Simulation summary

Within HSE06 hybrid DFT, MnP2Rb2S6 (P2_1/c, No. 14) is found to have a lattice parameter a of 6.211 Å, a lattice constant b of 12.50 Å, a cell length c of 9.205 Å, a ρ of 2.658 g cm⁻³, an avg. NN distance rNN of 2.332 Å and a conventional-cell β of 122.9 deg. Experimentally, MnP2Rb2S6 (P21/c) has a = 6.157, b = 12.308 Å (293 K, X-ray diffraction, on the paper's own axes). V substituting for Ta (15-fold site) in Ta4Cr3 (Cmmm) (1 in 16) was studied in r2SCAN meta-GGA, where its lattice parameter a equals 4.850 Å, its lattice constant b equals 8.398 Å, its cell length c equals 5.229 Å, its average bond length at the dopant site (15 nearest neighbors) equals 2.963 Å and its per-atom volume change ΔV/V0 equals -0.827 %. Within r2SCAN meta-GGA, the point defect B_{N} in AgBa2CoN (P4/mmm, No. 123) (1 of 6 replaced) is found to have a lattice parameter a of 5.814 Å, a cell length c of 3.585 Å, an average bond length at the dopant site (2 nearest neighbors) of 1.921 Å and a per-atom volume change ΔV/V0 of 2.247 %. AuCuMg4Rh2 (R-3m, No. 166) was studied in r2SCAN meta-GGA, where its lattice parameter a equals 4.425 Å and its cell length c equals 21.70 Å. The point defect Al_{Ga} in MAX-phase GaNTi2 (1 of 8 replaced) was studied in r2SCAN meta-GGA, where its lattice parameter a equals 2.992 Å, its cell length c equals 13.33 Å, its average bond length at the dopant site (12 nearest neighbors) equals 2.891 Å and its per-atom volume change ΔV/V0 equals 0.174 %. Within r2SCAN meta-GGA, Zr substituting for Nb (site 2 of 2) in HfNb2V3N6 (P3m1) (1 in 8) is found to have a lattice parameter a of 2.913 Å, a cell length c of 16.04 Å, an average bond length at the dopant site (6 nearest neighbors) of 2.220 Å and a per-atom volume change ΔV/V0 of 0.549 %. Pr3Tl (Pm-3m, No. 221) was studied in DFT (PBEsol), where its lattice parameter a equals 4.721 Å. In the lab, it shows a = 4.926 Å (diffraction). Within HSE06 hybrid DFT, the point defect Sn_{Mn} in namansilite (MnNaO6Si2) (1 of 4 replaced) is found to have a lattice parameter a of 9.687 Å, a lattice constant b of 8.827 Å, a cell length c of 5.369 Å, an average bond length at the dopant site (6 nearest neighbors) of 2.058 Å and a per-atom volume change ΔV/V0 of 3.353 %.